First-principles data

At the DFT-r2SCAN level, NiAs-type TiSb (space group P6₃/mmc, no. 194) shows a volume of 22 Å^3/atom. Experimentally, TiSb (P63/mmc) has a volume of 22.91 Å³/atom (diffraction). At the DFT-r2SCAN level, HfRh₃Ge₂ (space group P6₃/mmc, no. 194) shows an E_form of -0.8 eV per atom. According to DFT-r2SCAN, ScAsTe (space group P4/nmm, no. 129) has a bulk modulus of 70 GPa. According to Meep, on r2SCAN+D4 with the gap of HSE06, 1T-ZrSe2 (space group P-3m1) has a wire-grid polarisation extinction ratio for 193 nm light of 24.3 dB and a transmission of the wire grid at 193 nm of 30 %. According to DFT-r2SCAN, Al₂GeS (space group I4̄2d, no. 122) has a volume of 22 Å^3/atom. At the DFT-r2SCAN level, ScS (space group P6₃/mmc, no. 194) shows an electron–phonon coupling constant times mean square phonon energy (r2SCAN, including any spin–orbit correction) of 201 meV² and a logarithmic average phonon frequency ω_log of 23.0 meV. According to r2SCAN+rVV10, CaAg6Ge2 (space group P4/mmm) has a theoretical density of 8.20 g/cm^3, a decomposition energy (negative if stable) of 37 meV atom⁻¹, an E_coh of 3.41 eV per atom and a density of states at the Fermi level of 0.31 per eV per atom. At the DFT-r2SCAN level, the (301) Fe₄Co₅ surface (space group I4/mmm, no. 139) shows a surface energy per unit area of 2.6 J m⁻². At the r2SCAN+rVV10 level, SbTe (space group P3̄m1, no. 164) shows a shear modulus G of 22 GPa and an elastic modulus of 53 GPa. According to DFT-r2SCAN, LaPd₄Te₂ (space group P4₂/mnm, no. 136) has a volume of 20 Å^3/atom. According to Boltzmann equation in the hybrid HSE06, with Te's mass set to 24.3, La4AuTe3 (space group Cmmm) (temperature: 300, mass of: Te, mass: 24.3) has a mean frequency-normalised phonon broadening at room temperature from HSE06 Boltzmann transport with one element's atomic mass artificially changed of 0.69 %, a wave-like tunneling fraction of κL at room temperature from the HSE06 Boltzmann transport equation with one element's atomic mass altered of 1.23 %, a four-phonon scattering fraction for heat-carrying phonons at room temperature (BTE, HSE06, one element's mass changed) of 34.3 % and a median mean free path for heat conduction at room temperature from the phonon Boltzmann equation with HSE06 and a modified mass for one element of 63.1 nm. At the DFT-r2SCAN level, the (101̄2) benitoite-type BaSi₄O₉ surface shows a surface energy per unit area of 1.2 J m⁻². According to r2SCAN, for the best-conducting or the mean polarisation, Nb₄FeSi (space group P4/mcc, no. 124) (remark: above a zero of ε1 at 0.55 eV that is too damped to count) has a first plasmon energy Ep (best-conducting or mean polarisation) of 21.05 eV. According to ensemble Monte Carlo (on r2SCAN's valleys corrected by HSE06), chalcopyrite MgGeAs₂ has a relative decrease in electron velocity between the peak-velocity field and twice that field at 600 K of 28 %, an electron peak velocity v_peak at 600 K of 0.525 10⁷ cm/s, an electric field to reach 90% of the maximum electron drift velocity at 600 K of 6.1 kV/cm, an electron drift mobility in the field direction from Monte Carlo simulation at 600 K of 1000 cm²/Vs, a field strength at which the electron velocity peaks at 600 K of 9.0 kV/cm and an average carrier energy for electrons at 600 K under a 100 kV/cm applied field of 0.397 eV. At the DFT-r2SCAN level, RbSbTeO₆ (space group P312, no. 149) shows a theoretical density of 4.69 g/cm^3, a decomposition energy (negative if stable) of 24 meV atom⁻¹ and an E_coh of 4.00 eV per atom. According to DFT-HSE06, SrIn₂Se₄ (space group Fddd, no. 70) has a theoretical E_gap of 2.5 eV. At the DFT-r2SCAN level, the (411) La₃Au₃Bi₄ surface (space group I4̄3d, no. 220) (remark: may be polar) shows a surface energy per unit area of 0.9 J m⁻². At the DD-RSH-CAM level, perovskite NdScO₃ (remark: 4f levels left out) shows a theoretical E_gap of 7.5 eV. In experiments on NdScO3 (Pnma), the optical gap is 5.52 eV (extrapolated as a direct edge, at an unstated temperature, by spectroscopic ellipsometry, on a film). At the an optimally tuned hybrid (PBE-based, with a spin-orbit correction) level, MgHgO₂ (space group R3̄m, no. 166) shows a theoretical smallest vertical gap minus fundamental gap at the optimally tuned hybrid level of 0.53 eV. According to DFT-r2SCAN, the (112̄1) PrRh₆Ge₄ surface (space group P6̄m2, no. 187) has a surface energy per unit area of 1.8 J m⁻². At the rev-vdW-DF2 level, ScTe₃ (space group Cmcm, no. 63) shows a net magnetization of 0.0 μ_B/atom. According to r2SCAN+DMFT at 600 K with a fixed double counting, paramagnetic, from the conductivity under 0.5 eV, Y₃Co₄ (space group Immm, no. 71) has a DMFT plasma energy from the partial conductivity sum rule with a cutoff of 0.5 eV of 3.26 eV. According to r2SCAN+rVV10, RbRhBi3 (space group P21/m) has a mean imaginary relative permittivity ε″ due to interband transitions in the 800–2500 nm range of 17.5, an average C_abs/V of a small sphere in water (λ = 700–1350 nm) of 5.81 μm² per μm³ and an average C_abs/V of a small sphere in water (λ = 400–700 nm) of 13.8 μm² per μm³. At the DFT-r2SCAN level, the (111) Mn₃Au₁₁ surface (space group C2/m, no. 12) shows a work function φ of 4.3 eV. At the DFT-r2SCAN level, BaIn₂ (space group Imma, no. 74) shows a theoretical density of 6.23 g/cm^3, an E_coh of 2.93 eV per atom and a density of states at the Fermi level of 0.184 per eV per atom. According to DFT-r2SCAN, Hf₂O(PO₄)₂ (space group Cmce, no. 64) has a shear modulus G of 72 GPa and an elastic modulus of 189 GPa. According to DFT-HSE06, GaAl₃N₄ (space group Pm, no. 6) has an a-axis lattice thermal conductivity at room temperature (BTE, HSE06) of 121.98 W/(m K), a b-axis lattice thermal conductivity at room temperature (HSE06, phonon BTE) of 175.93 W/(m K), a κL along c at room temperature (HSE06, phonon BTE) of 130.21 W/(m K), a HSE06 BTE mean free path Λ50 at 50% thermal conductivity accumulation at room temperature of 511.0 nm, an isotopically pure mean κL at room temperature (HSE06, BTE) of 148.23 W/(m K) and a relative contribution of four-phonon processes to the scattering of heat-carrying modes at room temperature, from the Boltzmann transport equation with HSE06 of 1.8 %. At the DFT-HSE06 level, SrCuTeF (space group P4/nmm) shows a volume of 21 Å^3/atom. At the DFT-r2SCAN level, BaAu₃Zn₂ (space group Cmcm, no. 63) shows a highest zone-centre vibrational wavenumber excluding the longitudinal-optical (LO) shift of 204 1/cm, a lowest optical phonon frequency of 46 1/cm and a frequency of Ba vibrating in phase with its periodic images of 76.4 1/cm. At the DFT-r2SCAN level, Ag₂InBSe₄ (space group I4̄, no. 82) shows a volume of 23 Å^3/atom. According to DFT-r2SCAN, CdGaAsS (space group Pca21) has an E_form of -0.6 eV per atom. According to DFT-r2SCAN, BaCu₂SnSe₄ (space group Ama2, no. 40) has a net magnetization of 0.0 μ_B/atom.